First-principles data

Calculations on defect chalcopyrite zinc indium telluride (biaxially strained by +1% in the (001) plane) with PET-OMAD-S (machine-learned potential) yield a strain energy E_s of 0.857 meV per atom and an average in-plane stress (tensile positive) of 0.417 GPa.
With GFN1-xTB (tight binding), we obtain for hexagonal PtRu9 (P-6m2) an average volume per atom of 14.6 Å³ per atom.
With GGA-PBE, we obtain for orthorhombic Ta3HfO8 (Immm) a calculated density of 9.625 g/cm^3, a mean nearest-neighbour distance of 2.037 Å, a cell parameter a of 6.026 Å, a b of 6.915 Å, a unit-cell edge length c of 7.033 Å and a mean Ta-site bond distance (CN = 6) of 2.058 Å.
With PET-MAD-S 1.6 (machine-learned potential), we obtain for tetragonal Na4BN2Cl (P4/mmm) (lattice parameters set to Cu4BN2Cl values) a lowest q = 0 optical phonon frequency ν_opt (minus sign if imaginary) of 49.06 cm⁻¹.
Calculations on tetragonal BiNaTe2 (P4/mmm) with rSCAN (remark: doubtful) yield a ⟨v_F⟩ of 3.339 10⁵ m/s.
With GGA-PBE, we obtain for WMoN2 (P-3m1) a density of states within about 0.2 eV of the Fermi energy of 0.436 states/eV per atom and a ⟨v_F⟩ of 7.365 10⁵ m/s.
Calculations on orthorhombic SnZrSr2O6 (Pmm2) with SevenNet-l3i5 (machine-learned potential) yield a shear modulus (VRH average) of 64.41 GPa, a VRH-averaged elastic modulus E of 166.6 GPa, a polycrystalline Poisson's ratio ν (Hill average) of 0.293, a longitudinal wave speed c_L in a polycrystal of 6.296 km s⁻¹, a polycrystalline shear wave velocity of 3.405 km s⁻¹ and a θ_D from elastic constants of 465.2 K.
With GGA-PBE, we obtain for trigonal PdAg (P3m1) an average volume per atom of 16.4 Å³ per atom.
With SevenNet-0 (machine-learned potential), we obtain for tetragonal ZrFe2SrO6 (P4/mmm) (remark: without LO-TO splitting) an ω_max(Γ) of 728 cm⁻¹.
With GGA-PBEsol, we obtain for α-Al2O3 (R-3c) (at 15 GPa) a lowest q = 0 optical phonon frequency ν_opt (minus sign if imaginary) of 327.7 cm⁻¹ and a direction-averaged optical dielectric constant of 3.205. When Al2O3 (R-3c) at ambient pressure is measured, the electronic permittivity is 3.1 (single crystal, 300 K).
Calculations on cubic ScAgKCsCl6 (F-43m) with r²SCAN (remark: doubtful) yield an average electron effective mass of 3.17 m_0.
Calculations on monoclinic Ni5Co3Si8 (Pm) (-1% [001] uniaxial strain) with GGA-PBE yield a density of states within about 0.4 eV of the Fermi energy of 0.327 states/eV per atom, a strain energy E_s of 0.454 meV per atom and a uniaxial stress (tension positive) of -0.934 GPa.
Calculations on tetragonal ordered Zr0.5Ti0.5O2 (I-4m2) with r²SCAN yield a formation energy from the elements of -3.48 eV per atom. When ZrTiO4 (orthorhombic alpha-PbO2 type, disordered, Pbcn) is measured, the formation enthalpy is -2015 kJ/mol, or -3.481 eV/atom (powder, 298 K, oxide-melt solution calorimetry with tabulated oxide enthalpies).
Calculations on orthorhombic WNb3O8 (Cmmm) with r²SCAN yield an average volume per atom of 11.6 Å³ per atom.
With PBE+D3(BJ), we obtain for hexagonal ordered GaTe0.5Se0.5 (P-6m2) (+1.6% [1-100] uniaxial strain) a strain energy E_s of 1.503 meV per atom and a uniaxial stress (tension positive) of 1.125 GPa.
Calculations on cubic TiZrBa2O6 (Fm-3m) (biaxially strained by +2% in the (001) plane) with PET-OMat-S (machine-learned potential) (remark: without LO-TO splitting) yield an ω_max(Γ) of 723 cm⁻¹.
Calculations on cubic lead hafnate (Pm-3m) with r²SCAN yield a theoretical energy band gap of 2.94 eV. Experiment gives PbHfO3 (perovskite, Pbam) a band gap of 3.4 eV (optical measurement).
Calculations on monoclinic silicon (C2/m) (+1.6% (001) biaxial strain, out-of-plane dimension fixed) with PET-OMat-S (machine-learned potential) yield a lowest q = 0 optical phonon frequency ν_opt (minus sign if imaginary) of 112.1 cm⁻¹.
Calculations on rhombohedral ZnCdLi2P2 (R3m) (-1.5% [1-100] uniaxial strain) with GGA-PBE yield an average volume per atom of 17.4 Å³ per atom.
With PET-MAD-S 1.6 (machine-learned potential), we obtain for orthorhombic ordered Ge1.5Sn1.5N4 (Imm2) a formation energy from the elements of 0.07 eV per atom.
Calculations on rutile titania (P4_2/mnm) (+2.4% (001) biaxial strain, out-of-plane dimension fixed) with GGA-PBEsol yield a mean nearest-neighbour distance of 1.955 Å, a minimum first-shell distance around Ti of 1.955 Å and a longest Ti–neighbour distance in the first coordination sphere of 2.039 Å.
Calculations on B1 cadmium telluride (lattice parameters set to HgTe values) with PET-OMAD-S (machine-learned potential) yield a shear modulus (VRH average) of 20.37 GPa, a VRH-averaged elastic modulus E of 53.48 GPa, a C11 of 101.1 GPa, a C12 of 20.98 GPa, a C44 of 12.48 GPa and a polycrystalline Poisson's ratio ν (Hill average) of 0.313. Experiment gives unstrained CdTe (F-43m) a shear modulus of 14.2 GPa. Experiment gives unstrained CdTe (zincblende, F-43m) a Young's modulus of 37 GPa and a Poisson's ratio of 0.41.
Calculations on trigonal Nb2CO (P3m1) (lattice parameters set to Nb2CN values) with WC yield a density of states within about 0.2 eV of the Fermi energy of 0.402 states/eV per atom and a ⟨v_F⟩ of 2.539 10⁵ m/s.
Calculations on orthorhombic Cd2AgCCl (Pmm2) (chemically ordered, Pmm2) with r2SCAN+D3(BJ)-ATM yield an E − E(P4mm ordering) of 1.130 meV per atom.